formula; space group; system; functional; remark; result; expt.
Fe₃WSr₄O₁₂; P4/mmm; -; PBE; -; "density of states within about 0.4 eV of the Fermi level 0.273 states/eV per atom; spin polarisation near the Fermi level -35.37 %; largest spin moment on one atom 3.379 μB"; -
Ag₄AsI; I4/mmm; -; PET-OMAD-S (machine-learned potential); -; volume 22.3 Å³ per atom; -
Sn₂Cu₃Au₃; Amm2; -1.5% uniaxial strain along [010]; r2SCAN; -; "longest distance from Sn to its first shell of neighbours 3.274 Å; mean transverse strain 0.627 %"; -
Mg₄SeTe₃; P4̄m2; -; PBEsol; -; mean electron mass 0.19 electron masses; -
Sb₂SSeI₂; Pmn2₁; +2.4% uniaxial strain along [010]; PBE+D3(BJ); -; mean electron mass 0.32 electron masses; -
Co₃La₂Ge₃Si₂; Ibam; -; PBE; -; energy of formation -0.63 eV per atom; -
TlGaBi2; P3m1; -; PBEsol; doubtful: it includes the strain energy of another functional's geometry; energy of formation 0.21 eV per atom; -
AlGaP₂; R3m; -; LDA; without LO-TO splitting; top optical phonon 447 cm⁻¹; -
PbBr₂; -; freestanding sheet; r2SCAN; -; electron affinity 4.09 eV; -
α-AlAgO₂; -; -3.6% uniaxial strain along [0001]; PET-OMat-S (machine-learned potential); without LO-TO splitting; top optical phonon 720 cm⁻¹; unstrained AlAgO2 (3-layer polytype, R-3m): highest zone-centre phonon 711 cm⁻¹ (powder, Raman)
TiHfSiGeO₈; Imm2; -; PBE; doubtful: it includes the strain energy of another functional's geometry; energy of formation -2.58 eV per atom; -
CoZn3O4; Pm; -; rigid-ion Morse (force field); -; volume 11.7 Å³ per atom; -